{"compound": "IrSeSO8", "space_group": "No. 8", "method": "MACE-MPA-0+D3(BJ) (machine-learned potential)", "remark": "without LO-TO splitting", "highest zone-center phonon frequency [cm⁻¹]": 1229}
{"compound": "B6Bi", "space_group": "No. 166", "method": "r2SCAN", "hole mass (harmonic mean over directions) [m_e]": 0.454}
{"compound": "NbMoCu3Al3", "space_group": "No. 25", "method": "HSE12", "density of states within about 0.2 eV of the Fermi level [states/eV per atom]": 0.271}
{"compound": "Na2ZnSnSe4", "space_group": "I-42m", "method": "PBEsol", "hole mass (harmonic mean over directions) [m_e]": 0.588, "shear modulus (Hill average) [GPa]": 12.57, "Young's modulus (Hill average) [GPa]": 32.98, "elastic constant C11 [GPa]": 38.64, "elastic constant C12 [GPa]": 28.96}
{"compound": "stannite Cu2ZnSiTe4", "space_group": "No. 121", "method": "HSE06", "volume [Å³ per atom]": 26.9}
{"compound": "BiGa2FeO6", "space_group": "R3", "method": "HSE06", "remark": "not the ground state", "bulk modulus [GPa]": 170}
{"compound": "Ti3TaIn2C2", "space_group": "P3m1", "method": "PBEsol", "lowest optical phonon at the zone centre (negative if imaginary) [cm⁻¹]": 66.74}
{"compound": "Fr4ZnP2", "space_group": "R-3m", "method": "r²SCAN+SOC", "calculated smallest direct gap [eV]": 0.951}
{"compound": "double perovskite Ba2NiMoO6", "space_group": "No. 225", "method": "HSE06", "volume [Å³ per atom]": 13.0, "lab value": "volume 13.03 Å³/atom (diffraction)"}
{"compound": "MgZnHfO4", "space_group": "No. 8", "method": "PBEsol", "formation energy [eV per atom]": -2.65}
{"compound": "Mn3P", "space_group": "No. 82", "system": "+0.8% [001] uniaxial strain", "method": "SevenNet-l3i5 (machine-learned potential)", "energy relative to the unstrained cell [meV/atom]": 0.272, "uniaxial stress, positive in tension [GPa]": 0.986}
{"compound": "Nb7Mo", "space_group": "P4/mmm", "system": "-1.5% biaxial strain in the (110) plane", "method": "r²SCAN+D3(BJ)", "density of states within about 0.2 eV of the Fermi level [states/eV per atom]": 1.186, "energy relative to the unstrained cell [meV/atom]": 4.308, "mean in-plane stress, positive in tension [GPa]": -2.694}
{"compound": "PbAg2GeO4", "space_group": "No. 23", "method": "TPSS", "hole mass (harmonic mean over directions) [m_e]": 0.888, "median energy of the optical transitions [eV]": 4.798}
{"compound": "SrPdFeAl5", "space_group": "No. 44", "method": "PET-OMat-S (machine-learned potential)", "volume [Å³ per atom]": 18.7}
{"compound": "HfTiP", "space_group": "No. 189", "method": "PET-MAD-S 1.6 (machine-learned potential)", "remark": "without LO-TO splitting", "highest zone-center phonon frequency [cm⁻¹]": 410}
{"compound": "pyrite-type SiN2", "system": "-2.4% biaxial strain parallel to (001)", "method": "SCAN+rVV10", "mean electron effective mass [electron masses]": 0.68}
{"compound": "Mn2NiO8", "space_group": "No. 147", "system": "120° magnetic spiral", "method": "HSE06", "calculated band gap [eV]": 2.03}
{"compound": "Ti4NbCN4", "space_group": "No. 160", "method": "r2SCAN", "calculated band gap [eV]": 0.00}
{"compound": "BaCaHf2O6", "space_group": "Fm-3m", "method": "SevenNet-l3i5 (machine-learned potential)", "volume [Å³ per atom]": 14.3}
{"compound": "Ta5W3", "space_group": "No. 123", "system": "-1.6% [001] uniaxial strain", "method": "EAM (force field)", "energy relative to the unstrained cell [meV/atom]": 2.767, "uniaxial stress, positive in tension [GPa]": -3.211}
{"compound": "TiNi6Ga", "space_group": "P4/mmm", "system": "on the lattice of CoNi6Ga", "method": "HSE06", "density of states within about 0.2 eV of the Fermi level [states/eV per atom]": 0.473}
{"compound": "2H-BaNiO3", "space_group": "P63/mmc", "method": "WC", "formation energy [eV per atom]": -1.91}
{"compound": "Fe2CoPt2Ni3", "space_group": "No. 47", "system": "-2.25% [100] uniaxial strain", "method": "LDA", "net magnetic moment [μB per atom]": 1.25}
{"compound": "hafnium (Hf)", "space_group": "No. 229", "method": "CHGNet 0.3.0 (machine-learned potential)", "remark": "doubtful: the cell is unstable against strain in DFT", "bulk modulus [GPa]": 110, "lab value": "Hf (hcp, P63/mmc): bulk modulus 109 GPa"}